First-principles data

Crystal; Space group; System; Functional; Remark; Result; observed
hexagonal Ba3In; No. 176; -; r²SCAN; -; volume 48.5 Å³ per atom; -
trigonal Mg6N3I2Br; No. 164; -; r²SCAN; -; net magnetic moment 0.00 μB per atom; -
cubic Co3Ir; No. 221; -; r²SCAN; -; "largest atomic moment 2.14 μB; magnetisation 1.69 T; size of the spin polarisation at Fermi level 55 %; lead of parallel spins over the best other order 148 meV per magnetic atom"; -
tetragonal YCo2B2C; No. 139; (112) face; r²SCAN; -; surface energy 1.78 J/m²; -
ScTi2O5; C2/c; wavelength: 633, thickness: 10; GGA-PBEsol; -; "contrast of the reflectance between polarisations at 633 nm 9 points; mean absorption of a small sphere in water from 400 to 700 nm 3.3 μm² per μm³; mean absorption of a small sphere in water from 700 to 1350 nm 14.9 μm² per μm³; mean ε2 of the transitions between bands from 800 to 2500 nm 7.8"; -
monoclinic LaLu3S6; No. 11; -; G0W0 from r2SCAN (with r2SCAN's spin-orbit coupling added); -; "calculated least direct gap by G0W0 with spin-orbit coupling 2.23 eV; calculated excess of the least direct gap over the band gap by G0W0 with spin-orbit coupling 0.00 eV"; -
orthorhombic TiGeO4; No. 65; -; DD-RSH-CAM with spin-orbit coupling; -; calculated band gap 3.89 eV; -
rhombohedral Ga3O3(PO4); No. 160; -; r2SCANh; -; "calculated least direct gap 5.26 eV; calculated band gap with spin-orbit coupling 5.26 eV; density 4.85 g/cm³; energy above competing phases -3 meV/atom"; density = 4.843 g/cm³ (trigonal, calculated from X-ray cell)
cubic Sr6ZrO8; No. 225; -; r²SCAN; -; formation energy -3.16 eV per atom; -
L12 trinickel silicide; -; -; r2SCAN+rVV10; -; formation energy -0.45 eV per atom; formation enthalpy = -148.5 kJ/mol (L12)
hexagonal BaAl2O4 (barium aluminate); No. 182; -; r2SCAN+rVV10; -; formation energy -3.36 eV per atom; BaAl2O4 (P63): formation enthalpy = -2324 kJ/mol (298 K, Kubaschewski's thermochemical tables)
orthorhombic Cu2V2O7 (copper pyrovanadate); No. 43; -; r²SCAN; -; bulk modulus 81 GPa; Cu2V2O7 (phase not stated): bulk modulus = 64 GPa
wurtzite-stannite Cu2CdSiS4; -; -; HSE06; -; "electronic permittivity 5.84; lowest optical vibration at Γ 54 cm⁻¹; highest vibration at Γ, with the longitudinal shift 553 cm⁻¹"; -
rhombohedral CdGaPS; No. 160; -; r²SCAN; -; formation energy -0.63 eV per atom; -
β-HfMo2O8; C2/c; (22-1) surface; r²SCAN; perhaps lowered by a distortion; surface energy 0.66 J/m²; -
orthorhombic NaY(SeO3)2; No. 33; -; r2SCAN+rVV10; -; "density 4.26 g/cm³; energy above competing phases -12 meV/atom; cohesive energy 4.75 eV/atom"; density = 4.132 g/cm³ (single crystal, calculated from X-ray cell, X-ray diffraction)